## LiMoPO (Pmma), +1.2% biaxial strain parallel to (100)
PET-MAD-S 1.6 (machine-learned potential) results
volume per atom: 14.5 Å³/atom

## ordered RuSi0.5Ge0.5 (Fm-3m)
PET-OMAD-S (machine-learned potential) results
volume per atom: 12.9 Å³/atom

## Cs2PoI6 (Fm-3m)
PET-MAD-S 1.6 (machine-learned potential) results
volume per atom: 47.4 Å³/atom
measured: volume 45.52 Å³/atom (diffraction)

## spinel ZnGa2O4, +1% biaxial strain parallel to (001)
PET-OMAD-S (machine-learned potential) results
volume per atom: 10.5 Å³/atom

## Cd2Ge3O8 (C2/m), +1.2% uniaxial strain along [100]
r2SCAN meta-GGA results
volume per atom: 11.5 Å³/atom

## Sn2ZrPbO6 (P4mm), pressure: 5 GPa
HSE06 hybrid DFT results
volume per atom: 13.6 Å³/atom

## CaPt2Au4 (I4/mmm)
HSE06 hybrid DFT results
volume per atom: 18.6 Å³/atom

## A15 Nb3Sn (Pm-3n)
HSE06 hybrid DFT results
volume per atom: 18.5 Å³/atom
measured: volume 18.49 Å³/atom (diffraction)

## Sb2O2Se (Immm)
GGA-PBEsol results
volume per atom: 20.5 Å³/atom

## ordered In0.375Ga0.5Al0.125As (Pm), +1% biaxial strain parallel to (010)
GGA-PBEsol results
volume per atom: 25.1 Å³/atom

## HfNb2N (Cmc21)
GGA-PBEsol results
volume per atom: 15.2 Å³/atom

## AgCu4NiSn2 (Pmm2), -2% axial strain in the [010] direction
GGA-PBEsol results
volume per atom: 14.2 Å³/atom

## TiWN2 (P3m1), +0.8% axial strain in the [1-100] direction
GGA-PBEsol results
volume per atom: 11.8 Å³/atom

## rutile SnO2 (P4_2/mnm), +1.5% biaxial strain parallel to (100)
AM05 results
volume per atom: 12.4 Å³/atom
measured: unstrained SnO2 (P42/mnm): volume 11.91 Å³/atom (diffraction)

## VFe (Imma)
GGA-PBEsol results
volume per atom: 11.4 Å³/atom
measured: VFe (Pm-3m): volume 12.32 Å³/atom (diffraction)

## Hg4SnSe2Te3 (R-3m)
optPBE-vdW results
volume per atom: 28.4 Å³/atom